Within WC, Si2Sr in P-3m1 is found to have a volume per atom of 23 Å³ per atom. When Si2Sr (P4132) is measured, the volume is 23.26 Å³/atom (diffraction). Within r2SCAN, CsCl-type OsSi is found to have a volume per atom of 13 Å³ per atom. In experiments on OsSi (P213), the volume is 13.22 Å³/atom (diffraction). Within PBEsol, C2SiTi in P-4m2 (+2% biaxial strain in the (110) plane) is found to have a volume per atom of 12 Å³ per atom. Ru was studied in LDA, where its volume per atom equals 13 Å³ per atom. In experiments on it, the volume is 13.57 Å³/atom (diffraction). Within BLYP, Cr3Si-type AlMo3 is found to have a volume per atom of 16 Å³ per atom. Within r2SCAN, CGaNb2 MAX phase in P6_3/mmc is found to have a volume per atom of 14 Å³ per atom. LaNi2B2C in I4/mmm was studied in PBEsol, where its volume per atom equals 11 Å³ per atom. ordered In0.5Al0.5Sb in P-4m2 was studied in PBEsol, where its volume per atom equals 32 Å³ per atom. Within r2SCAN, tetra-auricupride (AuCu) (at 3 GPa) is found to have a volume per atom of 14 Å³ per atom. Experiment gives AuCu (P4/mmm) at ambient pressure a volume of 14.39 Å³/atom (diffraction). Within PBE, α-GeTe (at 2 GPa) is found to have a volume per atom of 27 Å³ per atom. Measurements on GeTe (Fm-3m) at ambient pressure find a volume of 27.27 Å³/atom (diffraction). Within PBEsol, YP in Fm-3m is found to have a volume per atom of 22 Å³ per atom. When it is measured, the volume is 22.57 Å³/atom (diffraction). B2PSb in P-4m2 (at 8 GPa) was studied in rSCAN, where its volume per atom equals 14 Å³ per atom. Within PET-OMAD-S (machine-learned potential), AsCo in P6_3/mmc is found to have a volume per atom of 13 Å³ per atom. Measurements on AsCo (Cmcm) find a volume of 13.43 Å³/atom (diffraction). AgSb in P-6m2 was studied in r2SCAN, where its volume per atom equals 23 Å³ per atom. B4C3 in R-3m was studied in PBEsol, where its volume per atom equals 6 Å³ per atom. zinc-blende AlAs in F-43m (+1.5% uniaxial strain along [111]) was studied in PBE, where its volume per atom equals 24 Å³ per atom. As measured, unstrained AlAs (F-43m) has a volume of 22.67 Å³/atom (diffraction). Within MACE-MPA-0 (machine-learned potential), zinc-blende ZnSe in F-43m is found to have a volume per atom of 24 Å³ per atom. When it is measured, the volume is 22.76 Å³/atom (diffraction). Pt (at 6 GPa) was studied in GFN1-xTB (tight binding), where its volume per atom equals 17 Å³ per atom. Experiment gives Pt (Fm-3m) at ambient pressure a volume of 15.09 Å³/atom (diffraction). Within PW91, cubic perovskite Br3CaCs is found to have a volume per atom of 38 Å³ per atom. Within PBEsol, AuCu3-type LaPd3 is found to have a volume per atom of 18 Å³ per atom. Experimentally, it has a volume of 18.98 Å³/atom (diffraction). Cd3V in I4/mmm was studied in r2SCAN, where its volume per atom equals 20 Å³ per atom. W was studied in CHGNet 0.3.0 (machine-learned potential), where its volume per atom equals 16 Å³ per atom. Measurements on it find a volume of 15.85 Å³/atom (298 K, diffraction). CaO (-1.6% uniaxial strain along [111]) was studied in rev-vdW-DF2, where its volume per atom equals 14 Å³ per atom. In experiments on unstrained CaO (Fm-3m), the volume is 13.94 Å³/atom (298 K, diffraction). Within PBEsol, vacancy-ordered double perovskite Cl6Rb2Sn (at 2 GPa) is found to have a volume per atom of 26 Å³ per atom. In experiments on Cl6Rb2Sn (Fm-3m) at ambient pressure, the volume is 28.94 Å³/atom (diffraction).